Calculated properties

Calculations on TlCs2Br3 (Immm) with mBEEF yield a volume per atom of 46.5 Å^3/atom. With GGA-PBEsol, we obtain for RhCo7 (Imm2) a volume per atom of 10.9 Å^3/atom. Calculations on CuSrSe2 (Cmcm) ((001) in-plane biaxial strain of +2.4%) with SevenNet-l3i5 (machine-learned potential) yield a volume per atom of 27.7 Å^3/atom. Calculations on Ge2H7N3O2 (P-1) with SevenNet-l3i5+D3(BJ) (machine-learned potential) yield a volume per atom of 10.4 Å^3/atom. Calculations on SnIr3La4 (Pmm2) (at 3 gigapascals) with r²SCAN yield a volume per atom of 25.0 Å^3/atom. Calculations on Pt3SnTe8 (P-3m1) ((0001) in-plane biaxial strain of -1%) with r²SCAN+D3(BJ) yield a volume per atom of 25.9 Å^3/atom. With GGA-PBEsol, we obtain for cadmium nitride (R-3c) a volume per atom of 15.2 Å^3/atom. Calculations on InTi4N2S (P-6m2) ((11-20) in-plane biaxial strain of +2.4%) with r²SCAN yield a volume per atom of 13.7 Å^3/atom. Calculations on C18H12IN3O3 (P-1) with r²SCAN+D3(BJ) yield a volume per atom of 10.4 Å^3/atom. Calculations on cubic titanium(IV) oxide (Fm-3m) with r²SCAN yield a volume per atom of 9.2 Å^3/atom. As measured, TiO2 (P42/mnm) has a volume of 10.41 Å³/atom (diffraction). Calculations on sodium hexafluorotantalate (Fm-3m) ((111) in-plane biaxial strain of +3%) with r²SCAN yield a volume per atom of 18.3 Å^3/atom. Calculations on NbTiSb (P4/nmm) with r²SCAN yield a volume per atom of 18.6 Å^3/atom. Calculations on GaAlCu3NiHf2 (P3m1) ((0001) in-plane biaxial strain of +0.75%) with GGA-PBEsol yield a volume per atom of 14.8 Å^3/atom. With rev-vdW-DF2, we obtain for CN6O (Pnma) ((001) in-plane biaxial strain of +0.75%) (remark: doubtful: the pseudopotential, basis or grid may have caused an error) a volume per atom of 13.4 Å^3/atom. In the lab, unstrained CN6O (Pnma) shows a volume of 13.58 Å³/atom (150 K, diffraction). Calculations on tricopper germanide (P6_3/mmc) with PET-OMat-S (machine-learned potential) yield a volume per atom of 12.8 Å^3/atom. With GGA-PBEsol, we obtain for PdPt3Si4 (P-1) (-3% uniaxial strain along [100]) a volume per atom of 14.6 Å^3/atom. With PET-OMat-S (machine-learned potential), we obtain for Ga2Ag7 (P-3m1) a volume per atom of 17.6 Å^3/atom. Calculations on ZrScNO2 (I2_12_12_1) (at 8 gigapascals) with GGA-PBEsol yield a volume per atom of 11.8 Å^3/atom. With TM, we obtain for ZnHg2Sb2 (P3m1) ((0001) in-plane biaxial strain of +1%) a volume per atom of 25.1 Å^3/atom. Calculations on HfAlLaO5 (C2/c) with GGA-PBEsol yield a volume per atom of 13.0 Å^3/atom. Calculations on Pb2AcNaS4 (F222) with HSE yield a volume per atom of 26.7 Å^3/atom. Calculations on VTlAgF6 (F-43m) ((111) in-plane biaxial strain of -4.5%) with PET-OMat-S (machine-learned potential) yield a volume per atom of 17.8 Å^3/atom. Calculations on Al4In2PSb5 (P3m1) with r²SCAN+D4 yield a volume per atom of 29.4 Å^3/atom. With MACE-MPA-0 (machine-learned potential), we obtain for In3Ag13 (Amm2) (+2% axial strain in the [100] direction) a volume per atom of 18.9 Å^3/atom.